When hexagonal ZrNi [P$\bar{6}$m2] (pressurized to 7.5 GPa) is calculated with DFT-PBEsol, the ρ is 7.541 g/cm³, the average distance from each atom to its closest neighbor is 2.566 Å and the shortest interatomic distance involving Ni is 2.566 Å.

When rocksalt LiCl is calculated with HSE06@PBE, the calculated bandgap is 7.9 eV. Experimentally, it has a band gap of 9.5 eV (approximate, exciton absorption not clearly separated, optical absorption).

We ran DFT-PBEsol on tetragonal CaNi$_{2}$P$_{2}$ [I4/mmm] (uniaxial strain ∥ [001]: +1.2%) and found that its a is 3.849 Å, its lattice parameter c is 9.370 Å, its ρ is 5.249 g/cm³, its average distance from each atom to its closest neighbor is 2.399 Å, its distance from calcium to the closest atom in its first coordination shell is 2.959 Å and its d$_{max}$ from Ca to its first coordination shell is 3.032 Å. In the lab, unstrained CaNi2P2 (I4/mmm) shows a = 3.916, c = 9.363 Å.

When a freestanding sheet of ScSbSeTe$_{2}$ (biaxial strain ε$_{∥}$ = +4%) is calculated with DFT-r2SCAN, the electron band mass is 0.29 m_e.

When orthorhombic Mn$_{2}$Fe$_{2}$PdNi$_{3}$ [Pmmm] (+1.5% axial strain along [010] at fixed cross-section) is calculated with DFT-PBE, the electronic DOS in a window of about ±0.2 eV centered on the Fermi energy is 1.057 states/eV per atom, the degree of spin polarisation around E$_{F}$ is -55.81 %, the maximum local spin moment is 3.425 μ_B, the elastic strain energy is 1.437 meV per atom and the longitudinal stress in uniaxial tension (+) or compression (−) is 2.744 GPa.

When 1T-TaS2 [P-3m1] (+0.5% uniaxial strain along [1-100]) is calculated with DFT (LDA) (remark: without LO-TO splitting), the highest optical phonon frequency at Γ is 382 cm⁻¹. In the lab, unstrained TaS2 (2H, P63/mmc) shows a highest zone-centre phonon of 404 cm⁻¹ (single crystal, 300 K, Raman spectroscopy).

We ran SevenNet-0 (machine-learned potential) on cubic CdZnGa$_{4}$O$_{8}$ [F$\bar{4}$3m] and found that its minimum optical phonon frequency ω$_{min}$ at the Γ point (imaginary modes negative) is 114.7 cm⁻¹.

We ran LDA (VWN) on a freestanding sheet of CdFePBr (remark: not the ground state) and found that its total magnetic moment per atom is 0.7 μB per atom.